Simulation summary

At the rev-vdW-DF2 level, CaBi₂S₄ [R3̄m, #166] shows an a-axis length of 4.035 Å, a cell parameter along the c axis of 37.80 Å, a ρ of 5.480 g/cm³ and an average distance from each atom to its closest neighbor of 2.777 Å. According to HSE06 hybrid DFT, Ag₂SiS₃ [C2/c, #15] has an a-axis length of 11.38 Å, a lattice parameter b of 7.290 Å, a cell parameter along the c axis of 6.359 Å, a ρ of 4.305 g/cm³, an average distance from each atom to its closest neighbor of 2.253 Å and an angle between the a and c axes of the conventional cell of 96.03 °. Experiment gives Ag2SiS3 (monoclinic, P21/c) a density of 4.3988 g/cm³ (calculated from X-ray cell). At the r2SCAN+rVV10 level, MgMoSe₄ [C2/c, #15] (+1.5% equibiaxial strain in (010)) shows an a-axis length of 7.534 Å, a lattice parameter b of 15.24 Å, a cell parameter along the c axis of 6.321 Å, a ρ of 4.865 g/cm³, an average distance from each atom to its closest neighbor of 2.448 Å and a shortest Mo–neighbor distance in the first coordination shell of 2.301 Å. According to r2SCAN meta-GGA, Ba2CdB2O6 [C2/m] (+1% uniaxial strain along [010]) has an a-axis length of 9.663 Å, a lattice parameter b of 5.428 Å, a cell parameter along the c axis of 6.536 Å, a ρ of 5.569 g/cm³, an average distance from each atom to its closest neighbor of 1.714 Å and a shortest Ba–neighbor distance in the first coordination shell of 2.752 Å. When Ba2CdB2O6 (C2/m) is measured, a = 9.63 Å (on the paper's own axes). According to r2SCAN meta-GGA, CsRbLi₂Zn₂O₄ [C222, #21] (uniaxial strain ε = -2% along [001]) has an a-axis length of 5.010 Å, a lattice parameter b of 11.81 Å, a cell parameter along the c axis of 4.890 Å, a ρ of 4.903 g/cm³, an average distance from each atom to its closest neighbor of 2.221 Å and a shortest Cs–neighbor distance in the first coordination shell of 3.169 Å. At the r2SCAN meta-GGA level, InVSe2 [P-6m2] shows an a-axis length of 3.337 Å, a cell parameter along the c axis of 9.030 Å, a ρ of 6.172 g/cm³, an average distance from each atom to its closest neighbor of 2.595 Å, a shortest Se–neighbor distance in the first coordination shell of 2.469 Å and a largest Se–ligand distance in the first coordination shell of 2.469 Å. At the r2SCAN meta-GGA level, Ta₄Mo [C2/m, #12] shows an a-axis length of 13.42 Å, a lattice parameter b of 4.597 Å, a cell parameter along the c axis of 2.865 Å, a ρ of 15.56 g/cm³, an average distance from each atom to its closest neighbor of 2.789 Å and an angle between the a and c axes of the conventional cell of 98.09 °. According to r2SCAN meta-GGA, Ge3Si2C [I-4m2] has an a-axis length of 3.697 Å, a cell parameter along the c axis of 15.81 Å, a ρ of 4.396 g/cm³, an average distance from each atom to its closest neighbor of 2.239 Å, a shortest C–neighbor distance in the first coordination shell of 2.138 Å and a largest C–ligand distance in the first coordination shell of 2.138 Å. According to r2SCAN meta-GGA, In3AlP4 [I-42m] has an a-axis length of 5.796 Å, a cell parameter along the c axis of 11.57 Å, a ρ of 4.232 g/cm³, an average distance from each atom to its closest neighbor of 2.445 Å, a shortest In–neighbor distance in the first coordination shell of 2.548 Å and a largest In–ligand distance in the first coordination shell of 2.565 Å. At the r2SCAN meta-GGA level, Pt₂Ge [I4/mmm, #139] shows an a-axis length of 3.976 Å, a cell parameter along the c axis of 6.310 Å, a ρ of 15.41 g/cm³ and an average distance from each atom to its closest neighbor of 2.538 Å. At the r2SCAN meta-GGA level, Ba₂AuInO₄ [P4/mmm, #123] shows an a-axis length of 4.162 Å, a cell parameter along the c axis of 8.547 Å, a ρ of 7.296 g/cm³ and an average distance from each atom to its closest neighbor of 2.239 Å. According to r2SCAN meta-GGA, TiPd₂ [I4/mmm, #139] has an a-axis length of 3.247 Å, a cell parameter along the c axis of 8.668 Å, a ρ of 9.476 g/cm³, an average distance from each atom to its closest neighbor of 2.670 Å, a shortest Pd–neighbor distance in the first coordination shell of 2.670 Å and a largest Pd–ligand distance in the first coordination shell of 3.247 Å. Experimentally, it has a = 3.24, c = 8.48 Å (MoSi2 type). At the r2SCAN meta-GGA level, InGa₅P₃Sb₃ [P3m1, #156] shows an a-axis length of 4.140 Å, a cell parameter along the c axis of 20.52 Å, a ρ of 5.025 g/cm³ and an average distance from each atom to its closest neighbor of 2.479 Å. At the r2SCAN meta-GGA level, Pb₂SSe [C2/m, #12] shows an a-axis length of 14.25 Å, a lattice parameter b of 4.295 Å, a cell parameter along the c axis of 7.440 Å, a ρ of 7.780 g/cm³, an average distance from each atom to its closest neighbor of 3.017 Å and an angle between the a and c axes of the conventional cell of 100.0 °. According to r2SCAN meta-GGA, InGa5BAs7 [R3m] has an a-axis length of 3.971 Å, a cell parameter along the c axis of 68.51 Å, a ρ of 5.319 g/cm³ and an average distance from each atom to its closest neighbor of 2.389 Å. According to HSE06+D3, InAlCl₆ [C2, #5] (+0.5% equibiaxial strain in (001)) has an a-axis length of 6.256 Å, a lattice parameter b of 10.83 Å, a cell parameter along the c axis of 6.383 Å, a ρ of 2.875 g/cm³, an average distance from each atom to its closest neighbor of 2.356 Å and a shortest Cl–neighbor distance in the first coordination shell of 2.328 Å.